{"compound": "Li₆CdCl₈", "space_group": "Fm3̄m", "method": "DFT (r2SCAN)", "volume per atom [Å^3/atom]": 19}
{"compound": "Cd₃PSb", "space_group": "Pmm2", "method": "DFT (PBEsol)", "volume per atom [Å^3/atom]": 26}
{"compound": "bismuth scandium oxide (BiScO₃)", "space_group": "I4/mcm", "method": "DFT (PBE)", "volume per atom [Å^3/atom]": 13, "experimental value": "BiScO3 (C2): volume = 13.73 Å³/atom (diffraction)"}
{"compound": "LuCd₃", "space_group": "Fm3̄m", "system": "at p = 3 GPa", "method": "SevenNet-l3i5 (machine-learned potential)", "volume per atom [Å^3/atom]": 22, "experimental value": "LuCd3 (Cmcm) at ambient pressure: volume = 22.39 Å³/atom (diffraction)"}
{"compound": "IrCuAl₆", "space_group": "P6̄m2", "system": "at p = 2.5 GPa", "method": "revTPSS", "volume per atom [Å^3/atom]": 15}
{"compound": "CaSc2NbO6", "space_group": "R32", "system": "at 6 GPa", "method": "PET-OMat-S (machine-learned potential)", "volume per atom [Å^3/atom]": 12}
{"compound": "ordered Sc₀.₅Ga₀.₅N", "space_group": "P4/mmm", "system": "uniaxial strain ε = -2.4% along [100]", "method": "WC", "volume per atom [Å^3/atom]": 10}
{"compound": "Ag4V2O7", "space_group": "P-3m1", "method": "DFT (r2SCAN)", "volume per atom [Å^3/atom]": 16}
{"compound": "GeSi₃C₃Sn", "space_group": "P3m1", "method": "DFT (LDA)", "volume per atom [Å^3/atom]": 13}
{"compound": "AlBNP", "space_group": "P-6m2", "system": "-1.5% uniaxial strain along [11-20]", "method": "PBE+D3(BJ)", "volume per atom [Å^3/atom]": 14}
{"compound": "In5Ga3S8", "space_group": "P3m1", "method": "rev-vdW-DF2", "volume per atom [Å^3/atom]": 25}
{"compound": "lanthanum aluminium oxide (LaAlO₃)", "space_group": "P3m1", "method": "MACE-MPA-0 (machine-learned potential)", "volume per atom [Å^3/atom]": 13, "experimental value": "LaAlO3 (Pm-3m): volume = 11.08 Å³/atom (diffraction)"}
{"compound": "YLaTaNbO8", "space_group": "P2", "method": "DFT (r2SCAN)", "volume per atom [Å^3/atom]": 13}
{"compound": "germanium carbide (GeC)", "space_group": "P3m1", "method": "r2SCAN+SOC", "volume per atom [Å^3/atom]": 12}
{"compound": "tetragonal strontium zirconium trioxide", "system": "+1.2% isotropic strain within the (001) plane", "method": "rigid-ion Morse (force field)", "volume per atom [Å^3/atom]": 14, "experimental value": "unstrained SrZrO3 (Pnma): volume = 13.79 Å³/atom (diffraction)"}
{"compound": "AlB3N4", "space_group": "Pmm2", "method": "r2SCAN+rVV10", "volume per atom [Å^3/atom]": 10}
{"compound": "Ba₂ZrSnO₆", "space_group": "P4/mmm", "method": "SevenNet-l3i5+D3(BJ) (machine-learned potential)", "volume per atom [Å^3/atom]": 15}
{"compound": "TaW2", "space_group": "Fmmm", "method": "r2SCAN+SOC", "volume per atom [Å^3/atom]": 16}
{"compound": "PbCdTe2", "space_group": "P-6m2", "method": "PBE+D3(BJ)", "volume per atom [Å^3/atom]": 39}
{"compound": "ordered Ge₀.₇₅Si₁.₂₅C", "space_group": "P3m1", "method": "GFN1-xTB (tight binding)", "volume per atom [Å^3/atom]": 16}
{"compound": "PbGe", "space_group": "P3̄m1", "method": "DFT (PBEsol)", "volume per atom [Å^3/atom]": 32}
{"compound": "GeSi₅", "space_group": "Amm2", "method": "DFT (r2SCAN)", "volume per atom [Å^3/atom]": 21}
{"compound": "antifluorite Rb2S", "space_group": "Fm-3m", "system": "-2% biaxial strain in the (001) plane", "method": "DFT (PBEsol)", "volume per atom [Å^3/atom]": 37, "experimental value": "unstrained Rb2S (Fm-3m): volume = 37.31 Å³/atom (diffraction)"}
{"compound": "ZrSi₃C₄", "space_group": "P3m1", "method": "DFT (PBEsol)", "volume per atom [Å^3/atom]": 12}